Compound, Space group, Case, Method, Remark, Top optical phonon [cm⁻¹], lab value
TiNbP2, R3m, -, DFT-PBEsol, without LO-TO splitting, 405, -
cubic Sr2RuH6 (strontium ruthenium hydride), Fm-3m, -, PET-OMAD-S (machine-learned potential), without LO-TO splitting, 1771, -
orthorhombic ordered Cd0.5Zn0.5Se, Pmc21, -, MACE-MPA-0 (machine-learned potential), without LO-TO splitting, 196, -
antiferrodistortive SrTiO3, -, uniaxial strain ε = -1% along [100], DFT-PBEsol, without LO-TO splitting, 824, "unstrained SrTiO3 (cubic perovskite, Pm-3m): highest zone-centre phonon = 546.1 cm⁻¹ (single crystal, 300 K, FTIR reflectivity)"